Calculated properties

Formula & Symmetry & System & Functional & Volume [Å³/atom] & lab value \\
\hline
WMoP2As2 & #8 & +2% equibiaxial strain in (100) & PET-OMAD-S (machine-learned potential) & 16.1 & - \\
alpha-sodium trioxovanadate(V) & - & -1% equibiaxial strain in (001) & PET-MAD-S 1.6 (machine-learned potential) & 13.6 & unstrained NaVO3 (Cc): volume = 13.74 Å³/atom (diffraction) \\
W3MoSi8 & P2/m & +1.6% uniaxial strain along [001] & PET-OMat-S (machine-learned potential) & 13.8 & - \\
ScIn2Bi2As & #187 & - & LDA & 33.6 & - \\
Ni3Cu3Sn2 & #166 & 20 GPa & GGA-PBE & 12.3 & - \\
Hf3C2 & #194 & - & GGA-PBEsol & 14.9 & - \\
Ti2NbMoS8 & #12 & -0.5% equibiaxial strain in (100) & CHGNet 0.3.0 (machine-learned potential) & 19.1 & - \\
LaAgO3 & #221 & - & r²SCAN & 13.4 & - \\
molybdenum monocarbide (MoC) & #129 & 10 GPa & GGA-PBE & 10.1 & - \\
Pb3HgTe4 & R3m & - & GGA-PBEsol & 41.9 & - \\
Cd3F2Br2Cl2 & #69 & -0.5% uniaxial strain parallel to [001] & GGA-PBE & 29.9 & - \\
Hf5Zr2N7 & #12 & - & vdW-DF-cx & 11.6 & - \\
h-TiAl2 & - & -1% uniaxial strain parallel to [010] & r²SCAN & 15.6 & unstrained TiAl2 (Cmmm): volume = 16.09 Å³/atom (diffraction) \\
Ba2LaNbO6 & #12 & - & GGA-PBEsol & 15.8 & volume = 16.10 Å³/atom (diffraction) \\
W4Mo & #166 & - & GGA-PBE & 16.0 & - \\
InAl2N3 & #36 & -1.5% uniaxial strain parallel to [001] & r²SCAN & 11.8 & - \\
Pb4SiC3 & #156 & 2 GPa & LDA & 18.5 & - \\
GeSi3 & R3m & +2.4% uniaxial strain along [0001] & PET-OMat-S (machine-learned potential) & 21.5 & - \\
CsInTi2O6 & #121 & 4 GPa & PET-OMat-S (machine-learned potential) & 12.2 & - \\
zinc(II) sulfide (ZnS) & #186 & -0.8% equibiaxial strain in (11-20) & Stillinger-Weber (force field) & 19.6 & unstrained ZnS (16-layer polytype, P63mc): volume = 19.78 Å³/atom (diffraction) \\
Sc2LaAlO6 & #146 & - & GGA-PBE & 12.3 & - \\
GeSb2Se2Te2 & #44 & 2 GPa & r²SCAN & 28.6 & - \\
Hf4CN3 & #12 & +3% equibiaxial strain in (001) & CHGNet 0.3.0 (machine-learned potential) & 12.2 & - \\
KScHf2O6 & #38 & - & GGA-PBEsol & 13.5 & - \\